DFT (r2SCAN) gives CuInSnGeAs4 (I-4) a ρ of 5.59 g/cm3 and a formation energy with respect to competing phases of -1 meV per atom.

r²SCAN+rVV10 predicts that Al1 Mg1 Sb1 (P3m1, No. 156) has an E$_f$ of -0.26 eV/atom.

r²SCAN+rVV10 gives Co1 S4 Sc1 V1 (C2, No. 5) a ρ of 3.60 g/cm3, a formation energy with respect to competing phases of 51 meV per atom and a cohesive energy (E$_{coh}$) of 5.12 eV/atom.

DFT (r2SCAN) gives Mn1 Mo1 (Pm$\bar{3}$m, No. 221) a bulk modulus of 151 GPa.

DFT (r2SCAN) gives H2 Pd3 (P$\bar{3}$m1, No. 164) a ρ of 10.72 g/cm3, a formation energy with respect to competing phases of 33 meV per atom, a cohesive energy (E$_{coh}$) of 3.46 eV/atom and a Fermi-level density of states of 0.25 per eV per atom.

r²SCAN+rVV10 gives ZrNO4 (P-1) a calculated minimum direct energy gap of 1.80 eV.

DFT (r2SCAN) gives Mg1 O3 Si1 (R32, No. 155) a modulus of rigidity (G) of 138 GPa and an elastic modulus of 344 GPa. Measurements on Mg1 O3 Si1 (enstatite, orthorhombic pyroxene) find a shear modulus of 75.7 GPa (298 K, isotropic average). Measurements on Mg1 O3 Si1 (phase not stated) find a Young's modulus of 90 GPa (ceramic).

r²SCAN+U gives LiCoBr2F (P-1) a magnetic moment of 0.00 μB per atom.

r²SCAN+U predicts that Mn1 O4 W1 (I4$_1$md, No. 109) has a ρ of 7.16 g/cm3 and a formation energy with respect to competing phases of 95 meV per atom. Measurements on Mn1 O4 W1 (huebnerite, P2/c) find a density of 7 g/cm³.

DFT (r2SCAN) gives Sr2ZnI6 (P-1) a ρ of 4.02 g/cm3, a formation energy with respect to competing phases of 15 meV per atom and a cohesive energy (E$_{coh}$) of 2.93 eV/atom.

DFT (r2SCAN) gives Al1 Ga1 O2 (R$\bar{3}$m, No. 166) a ρ of 5.19 g/cm3, a formation energy with respect to competing phases of 97 meV per atom, a cohesive energy (E$_{coh}$) of 5.44 eV/atom and a Fermi-level density of states of 0.01 per eV per atom.

DFT (r2SCAN) predicts that Cu4 Mn2 Ni1 Pd1 (P4/mmm, No. 123) has a current spin polarization along the optimal direction of 33 %, a max. AM spin splitting of 0.65 eV, an average altermagnetic (AM) splitting of opposite-spin bands of 0.078 eV and an altermagnetic (AM) stabilisation energy ΔE = min(E$_{non}$-AM) − min(E$_{AM}$) of 12.0 meV per magnetic atom.

DFT (r2SCAN) predicts that Rb6Ti7Te14 (R-3) (remark: the magnetic order is undecided) has a magnetic moment of 0.22 μB per atom.

r²SCAN+rVV10 predicts that the (10-13) surface of SrHgSn (P63mc) has a surface formation energy of 0.83 J/m^2.

DFT (r2SCAN) gives O4 Zn5 (R$\bar{3}$m, No. 166) a ρ of 6.71 g/cm3, a formation energy with respect to competing phases of 157 meV per atom, a cohesive energy (E$_{coh}$) of 3.38 eV/atom and a Fermi-level density of states of 0.03 per eV per atom.

DFT (r2SCAN) gives ErRu3O9 (P-3m1) a bulk modulus of 116 GPa.

DFT (r2SCAN) predicts that Cu1 In2 N5 Si2 (P2$_1$, No. 4) has a magnetic moment of 0.00 μB per atom.

hybrid DFT (HSE06) predicts that K3 Mo1 O5 (I4/m, No. 87) has a calculated band gap of 3.31 eV.

r²SCANh predicts that Ba1 Ir2 O5 (Imma, No. 74) has an atomic volume of 13.4 Å3/atom.

HSE06, on r²SCAN's cells gives chalcopyrite CdGeP$_2$ (I$\bar{4}$2d, No. 122) a HSE06 band gap pressure coefficient of 95 meV per GPa and a dE_g/d(ln V) (HSE06) of -7.10 eV.

r²SCAN+U gives Cs3 Cu2 O5 (Cmcm, No. 63) an E$_f$ of -1.01 eV/atom.

derived from the RPA on the spins' coupling (on r²SCAN+U's orbitals) gives Cr(NH$_3$)$_4$O(OH)·2H$_2$O (Cm, No. 8) an E$_{FM}$ − E$_{AFM}$ for the lowest antiparallel configuration (RPA) of 128 meV per magnetic atom.

DFT (r2SCAN) gives Ca1 Ge4 In3 (Pc, No. 7) an atomic volume of 24.8 Å3/atom.

DFT (r2SCAN) gives VCr4Sb5 (P63/mmc) an E$_f$ of -0.18 eV/atom.

r²SCAN+rVV10 gives Ir1 Pt1 S5 Zr1 (Pm, No. 6) an E$_f$ of -0.95 eV/atom.

DFT (r2SCAN) gives BaSnMoO6 (P-1) an E$_f$ of -2.28 eV/atom.

DFT (r2SCAN) predicts that O6 Si1 Ti2 (Pnma, No. 62) has a magnetic moment of 0.00 μB per atom.

r²SCAN+rVV10 predicts that Se5 Y2 Zn2 (Cm, No. 8) has an E$_f$ of -1.57 eV/atom.

DFT (r2SCAN) predicts that VPd2 (Pnma) has an E$_f$ of -0.28 eV/atom.

DFT (r2SCAN) gives As3 Au5 Ca1 Ni1 (Pca2$_1$, No. 29) a ρ of 11.46 g/cm3, a formation energy with respect to competing phases of 189 meV per atom, a cohesive energy (E$_{coh}$) of 3.44 eV/atom and a Fermi-level density of states of 0.36 per eV per atom.

r²SCAN+rVV10 gives S3 Sb2 (R$\bar{3}$m, No. 166) an atomic volume of 24.4 Å3/atom. In the lab, S3 Sb2 (Pnma) shows a volume of 24.36 Å³/atom (diffraction).

DFT (r2SCAN) predicts that Ag1 S3 Ta1 (Cmcm, No. 63) has a ρ of 6.85 g/cm3, a formation energy with respect to competing phases of -2 meV per atom and a Fermi-level density of states of 0.01 per eV per atom. In the lab, Ag1 S3 Ta1 (phase not stated) shows a density of 6.82 g/cm³ (orthorhombic, layered).